First-principles data

RuPt5Pd4 [#123] by r²SCAN+SOC (remark: doubtful: it includes the strain energy of another functional's geometry) => E_form 0.0 eV/atom
MgPt2Si2 [#12] by r2SCAN meta-GGA => E_form -0.7 eV/atom
RuFeIr3, (001) slab, ≈10-Å-thick layer with the outermost Ir substituted by Pd, indices in the ordered crystal's lattice basis by GGA-PBEsol => ⟨d_NN⟩ 2.577 Å, vertical distance between the top and bottom atoms 8.154 Å, nearest-neighbor distance between a substituted site and the rest of the film 2.622 Å
LiCa2TcH6 [#225], substitutional Mo impurity at the Tc site (Mo(Tc)), substitution level 1/4 by DFT-LDA => net magnetic moment of the simulation cell (spin only) 1 μB, largest local spin magnetic moment μ_spin 0.655 μB
Pd4Ag5 [#139] by GGA-PBEsol (remark: doubtful) => density of states N(E) averaged over approximately E_F ± 0.4 eV 0.642 states/eV per atom
magnesium tin nitride(110) [#122], 3.4 Å slab by MS1 => calculated minimum direct energy gap 1.645 eV; vs expt.: bulk MgSnN2 (alloy, Fm-3m): band gap = 2.3 eV
Co2CuAl4(101) [#139], 11.0 Å slab by r2SCAN meta-GGA => magnetic moment per atom 0.3 μB per atom
Cu2SnCl6 [R3], sheet, 1 layer by HISS => calculated minimum direct energy gap 3.167 eV, harmonic average of the effective mass of holes over crystal directions 1.572 m_0